Compound; Symmetry; Case; Method; Remark; Result; lab value
Ge1 Nb1 Pt1 (010); No. 62; 3.9 Å thick film; r2SCAN; -; calculated bandgap energy 0.00 eV; bulk Ge1 Nb1 Pt1 (Pnma): band gap = 0 eV (metallic, no gap)
Ag5 Pt1; -; (10-10) thin film, thickness ≈ 13 Å, indexed as {11-20} in the underlying hexagonal cell, Au substituted for the outermost Ag; PBEsol; -; "mean nearest-neighbour (NN) spacing 2.759 Å; thickness between the outermost atoms 11.18 Å; shortest interatomic distance between a substituted site and the remainder of the film 2.709 Å"; -
Co2 Pt1 (110); No. 139; 7.4 Å thick film; HSE06; -; calculated bandgap energy 0.00 eV; -
Ti2TaW2N5; P3m1; -; SG4; -; DOS near EF (about ±0.4 eV) 0.436 states/eV per atom; -
Co2Te2ClBr; Pmm2; sheet, 2 layers; rVV10; -; magnetization M 0.01 μB per atom; -
AgAu7Sn8Sb8; P1; -; r2SCAN; doubtful: it includes the strain energy of another functional's geometry; formation enthalpy -0.08 eV atom⁻¹; -
Fe2CoPdNi2; -; (100) film, about 11 Å thick (on the ordered crystal's own axes), with Au for the outermost Ni; PBEsol; -; WF 4.65 eV; -
Ag1 Au1 Zr2 (110); No. 123; 4.3 Å thick film; PBEsol; -; WF 3.77 eV; -
C1 Cr3 (010); No. 62; 13.2 Å thick film; HSE06; -; calculated bandgap energy 0.00 eV; -
Nb2O2F3; C2/c; (001) surface, 13.4 Å film; PBEsol; -; surface energy γ 0.97 J/m2; -
Co8 Li1 Si4 Ti3; No. 221; -; OFR2; -; "electron spin polarization in an energy window around EF 77.07 %; largest on-site spin moment 0.714 μ_B"; -
Hf1 Rh1 Si1; No. 62; -; r2SCAN; -; Debye temperature from elastic constants 417.3 K; -
Ge1 Ni3 Se4 (100); No. 121; 10.7 Å thick film; HSE06; -; DOS near EF (about ±0.2 eV) 0.422 states/eV per atom; -
Ag1 Mg4 Sc3 (110); No. 123; 9.8 Å thick film; HSE06; -; WF 3.81 eV; -
Cu2 Ga3 Zr2; No. 11; neutral missing gallium atom (v_{Ga}) (3-fold site), 28-atom supercell; PBEsol; -; DOS near EF (about ±0.4 eV) 0.500 states/eV per atom; -
Al1 As2 Ga1 In1 Sb1; No. 1; -; optB88-vdW; doubtful: it includes the strain energy of another functional's geometry; formation enthalpy -0.28 eV atom⁻¹; -
Pd1 Rh2 S4; No. 141; neutral sulfur-on-rhodium antisite (S_{Rh}), 28-atom supercell; r2SCAN; -; DOS near EF (about ±0.4 eV) 0.485 states/eV per atom; -
Ga2 Os1; No. 70; -; WC; doubtful: it includes the strain energy of another functional's geometry; formation enthalpy -0.19 eV atom⁻¹; -
Cu1 Nb2 Se6; No. 12; ultrathin sheet, 1-layer slab; r2SCAN+D3(BJ); -; cleavage energy Ecl 0.43 J/m2; -
La6InSn2; P-62m; (10-10) surface, 22.6 Å film; r2SCAN; -; surface energy γ 0.85 J/m2; -
S2 Se2 Sn1 Zr1; -; ultrathin sheet, with -0.5% equibiaxial strain applied in the sheet plane; LDA; -; DOS near EF (about ±0.4 eV) 0.185 states/eV per atom; -
Co1 Fe3 Ni3 (11-20); No. 160; 4.9 Å thick film; PBEsol; -; magnetization M 1.73 μB per atom; -
Zr3Nb5C4N4; P1; neutral Zr vacancy (next to 4 C and 2 N), 32-atom cell, from the pure elements; rev-vdW-DF2; doubtful: it includes the strain energy of another functional's geometry; formation energy E_f 5.41 eV; -
Hf1 Ir2 Y1 (110); No. 123; 9.1 Å thick film; LDA; -; DOS near EF (about ±0.2 eV) 0.629 states/eV per atom; -